DFT results

[r2SCAN+U+rVV10] thallium vanadium bromide (Tl3V2Br9) in P6_3/mmc: maximum atomic magnetic moment μ_max = 1.81 μ_B, saturation magnetization = 0.00 T, lowest energy among non-FM spin configurations, referenced to FM = -1 meV per magnetic atom
[r2SCAN+U] CsCoO(BO3) in P1: formation energy per atom = -1.72 eV atom⁻¹
[DFT-r2SCAN] TiCo2Be intermetallic in Fm-3m: magnetization M = 0.00 Bohr magnetons per atom
[DFT-r2SCAN] Na2Sn(C2O4)2 in C2/c: atomic volume = 12.6 Å3/atom; vs experiment: volume 12.73 Å³/atom (diffraction)
[r2SCAN+rVV10] sodium lithium bismuth antimonide (NaLiBiSb) in P2_12_12_1: computed smallest direct band-gap energy Eg,dir = 0.63 eV
[r2SCAN+rVV10] Eu3Pt3Si2P in P-62m: atomic volume = 21.0 Å3/atom
[r2SCAN+D4] P4N3Cl11 in P1: theoretical density = 2.02 g/cm^3
[DFT-r2SCAN] ScZnAl intermetallic in P6_3mc: magnetization M = 0.00 Bohr magnetons per atom
[DFT-HSE06] TlLuZr3S8 in P-3m1: computed smallest direct band-gap energy Eg,dir = 1.98 eV
[DFT-r2SCAN] sodium chromium nitride (Na2CrN2) in Ibam: formation energy per atom = -0.47 eV atom⁻¹
[r2SCAN+U] iron ruthenium iodide (FeRuI6) in P-31m: atomic volume = 37.8 Å3/atom
[DFT-HSE06] Li7N2F in R-3m: computed smallest direct band-gap energy Eg,dir = 1.94 eV, theoretical density = 1.55 g/cm^3
[r2SCAN with independent particles and HSE06's gap, where absorption reaches 1 per μm] Ba2IrH5 in Cc, gap: HSE06, wavelength: 589, thickness: 500 (remark: by direct transitions alone, 0.10 eV above the indirect gap): photon energy at which the absorption coefficient reaches 1 μm⁻¹ = 1.11 eV
[DFT-PBE] Ti2WC3 in P-3m1: formation energy per atom = -0.57 eV atom⁻¹
[DFT-HSE06] manganese niobium oxide (Mn4Nb2O13) in C2/m: computed smallest direct band-gap energy Eg,dir = 1.61 eV
[HSEsol] potassium mercury chloride (KHgCl3) in Pm-3m: computed band gap = 0.37 eV